DFT results

LAK predicts that rock-salt SnTe (Fm-3m) (+2% biaxial strain in the (001) plane) has a calculated min. direct gap of 0.426 eV. Measurements on unstrained SnTe (rock salt, Fm-3m) find a band gap of 0.18 eV. PET-OMat-S (machine-learned potential) gives Li2IrOsO6 (R3) (remark: without LO-TO splitting) a top zone-centre optical mode of 686 cm^-1. MEAM (force field) predicts that Ti (Fm-3m) has a cell volume per atom of 17.6 A^3/atom. As measured, Ti (P63/mmc) has a volume of 17.66 Å³/atom (diffraction). PET-OMAD-S (machine-learned potential) predicts that ScInO3 (R3c) (-4.5% biaxial strain in the (0001) plane, other dimensions held) has a strain energy of 73.74 meV/atom and a mean in-plane stress (negative in compression) of -23.95 GPa. GGA-PBE gives WMoO6 (P4/mmm) (at 3 GPa) a softest optical mode frequency at q = 0 (negative if unstable) of -402.9 cm^-1. LAK gives CuMnO2 (P-1) (at 10 GPa) an effective mass of electrons of 0.98 m0. GLLB-SC gives an ultrathin sheet of In4TeSeS2 a calculated band gap Eg of 2.39 eV. PET-MAD-S 1.6+D3(BJ) (machine-learned potential) predicts that Na3LiS4 (P-3m1) (+1.2% biaxial strain in the (0001) plane) has a strain energy of 1.571 meV/atom and a mean in-plane stress (negative in compression) of 1.026 GPa. r²SCAN gives rhombohedral KNbO3 (R3m) (at 6 GPa) a cell volume per atom of 12.5 A^3/atom. As measured, KNbO3 (P4mm) at ambient pressure has a volume of 12.98 Å³/atom (diffraction). GGA-PBEsol gives Ca3Au8 (Im-3m) (at 1.5 GPa) a cell volume per atom of 21.4 A^3/atom. SevenNet-l3i5 (machine-learned potential) predicts that FeSi (P6/mmm) has an enthalpy of formation of -0.43 eV atom⁻¹. In the lab, FeSi (P213) shows a formation enthalpy of -19 kcal/mol, or -0.412 eV/atom (298 K). GGA-PBEsol gives hcp Ta a softest optical mode frequency at q = 0 (negative if unstable) of -66.35 cm^-1. GGA-PBE gives Al3As2Sb (P3m1) an aggregate shear-wave velocity VS of 3.039 km s⁻¹ and a Debye temperature (elastic) of 340.5 K. GGA-PBEsol gives NbW2CN2 (P-6m2) (-0.8% biaxial strain in the (0001) plane) a lattice strain perpendicular to the (0001) planes of 0.387 %. vdW-DF-cx gives NbVSi2 (Immm) (remark: doubtful: it includes the strain energy of another functional's geometry) an enthalpy of formation of -0.33 eV atom⁻¹. PBE+D3(BJ) predicts that InGa3Se3S (P3m1) (-2.4% biaxial strain in the (0001) plane) has a cell volume per atom of 24.1 A^3/atom. r²SCAN gives In3Al3AsSb5 (Pmm2) (-1% biaxial strain in the (001) plane) a strain energy of 1.553 meV/atom and a mean in-plane stress (negative in compression) of -0.807 GPa. GGA-PBEsol gives cubic ReO3 (+2% uniaxial strain along [001], other dimensions held) (remark: without LO-TO splitting) a top zone-centre optical mode of 708 cm^-1. PBE+D3(BJ) predicts that MgGeO2 (P4mm) has a cell volume per atom of 14.8 A^3/atom. PBE+U predicts that TlCrRhO4 (C2/c) has a maximum local spin moment of 2.920 Bohr magnetons. LDA gives SnHgSeTe (R3m) an electronic density of states near the Fermi level (within about 0.2 eV) of 0.340 states/eV per atom and an average Fermi velocity of 7.484 10⁵ m/s. revPBE gives NbRu2Al (P4/mmm) (+4.5% shear strain between [110] and [001]) a softest optical mode frequency at q = 0 (negative if unstable) of 155.3 cm^-1. GGA-PBE gives delta-WN (+1% biaxial strain in the (0001) plane) a softest optical mode frequency at q = 0 (negative if unstable) of 438.7 cm^-1. Tersoff (force field) gives GeSi5 (P3m1) (+2.25% biaxial strain in the (0001) plane) a strain energy of 13.07 meV/atom and a mean in-plane stress (negative in compression) of 4.421 GPa.